Benchmark for 4H(b)-TaSe2

Lattice constant a
- calculated, rVV10: 3.515 Å
- calculated, PBE+D3(BJ): 3.43 Å
- calculated, r²SCAN+rVV10: 3.47 Å
- calculated, r²SCAN+D3(BJ): 3.467 Å
- measured: 3.46 Å (4Hb)

Volume
- calculated, DFT (r2SCAN): 23.1 Å³/atom
- calculated, DFT (LDA): 20.42 Å³/atom
- calculated, r²SCAN+D4: 22.41 Å³/atom
- calculated, PBE+D3(BJ): 20.88 Å³/atom
- calculated, DFT-PBE: 23.89 Å³/atom
- calculated, r²SCAN+D3(BJ): 21.91 Å³/atom
- calculated, DFT-PBEsol: 21.05 Å³/atom
- calculated, r²SCAN+rVV10: 22.04 Å³/atom
- calculated, rev-vdW-DF2: 21.69 Å³/atom
- calculated, optB88-vdW: 22.29 Å³/atom
- measured: 21.67 Å³/atom (diffraction)

Lattice constant c
- calculated, PBE+D3(BJ): 24.55 Å
- calculated, r²SCAN+rVV10: 25.26 Å
- calculated, r²SCAN+D3(BJ): 25.19 Å
- measured: 25.188 Å (4Hb)
- measured: 25.18 Å (4H(b))
- measured: 25.149 Å (diffraction)